First-principles data

[PBE+D3(BJ)] ordered GaSe0.5S0.5 in P-6m2, -0.8% uniaxial deformation along [1-100]: a = 3.675 Å, unit-cell edge length c = 15.68 Å, theoretical density = 4.516 g/cc, mean nearest-neighbour (NN) spacing = 2.412 Å, minimum first-shell coordination distance d_min of Se = 2.453 Å, longest Se–X distance (X = first-shell neighbor) = 2.457 Å
[PBE] KLiTaNbO6 in R3: E_form = -2.60 eV per atom
[PBE] D0a NbNi3: volume per atom = 12.4 Å3/atom [experiment: volume = 12.44 Å³/atom (diffraction)]
[PBE+U] NaLiMn2O4 in P2, -3% uniaxial deformation along [001]: maximum local spin moment = 3.726 μB
[revPBE] Sr2HfRuO6 in I4/m, -1.2% uniaxial deformation along [110]: net spin moment = 0.20 Bohr magnetons per atom
[PBEsol] ZrVN2 in P4/mmm: electronic DOS in a window of about ±0.2 eV centered on the Fermi energy = 0.744 states/eV per atom, mean Fermi velocity ⟨vF⟩ = 4.223 10⁵ m/s
[r²SCAN] Sn3Se4S2, sheet: hole conductivity effective mass (directional harmonic mean) = 0.442 m_e
[PBE] Y6Mn14Fe9 in Fm-3m: net spin moment = 0.07 Bohr magnetons per atom
[PBEsol] Lu3AlO6 in Pm: average first-shell bond length around the Lu site = 2.189 Å
[PBEsol] PbCd2S3 in Cc, -3.6% strain along [010], no Poisson relaxation (remark: doubtful): hole conductivity effective mass (directional harmonic mean) = 1.001 m_e, strain energy = 8.964 meV atom⁻¹
[HSE06@PBE] chalcopyrite ZnGeAs2 in I-42d: calculated VBM–CBM gap = 0.92 eV [experiment: band gap = 1.15 eV (chalcopyrite, at Γ)]
[BLYP] VSSe, isolated sheet: maximum local spin moment = 1.073 μB
[r²SCAN+D3(BJ)] ordered SnS1.5Se0.5 in Pmc2_1: me* = 0.33 m_e
[PBE] WVO4 in P2/m: volume per atom = 10.8 Å3/atom
[WC] PtNi3Ge4 in Pmc2_1, +4.5% uniaxial deformation along [100]: volume per atom = 14.2 Å3/atom
[PBE] LuGaAl2O6 in R3: lowest ω_opt(Γ) (< 0 if imaginary) = 141.9 cm^-1, direction-averaged optical dielectric constant = 3.914, mean long-wavelength refractive index = 1.978, Δn (ne − no) = -0.051